Calculated properties

Q: What does BLYP give for SrCuO₂ (P4/mmm, #123) (keeping the CaCuO₂ lattice)?
A: The lowest zone-centre optic mode frequency (negative when imaginary) is 148.1 cm^-1.

Q: What does rVV10 give for SbN₂F₅ (Immm, #71)?
A: The lowest zone-centre optic mode frequency (negative when imaginary) is 44.56 cm^-1.

Experiment gives GaPO4 (P3121) an electronic permittivity of 2.57 (optical). Experiment gives GaPO4 (quartz type, P3121) a refractive index of 1.603 (at 589 nm).
Q: What does AM05 give for ideal beta-cristobalite GaPO₄?
A: The mean electronic dielectric constant ε∞ is 2.114, the long-wavelength refractive index n∞ averaged over polarisation directions is 1.454 and the birefringence Δn (ne − no) is 0.000.

Q: What does PET-OMat-S (machine-learned potential) give for CrB-type ZrAl?
A: The volume is 20 Å³/atom.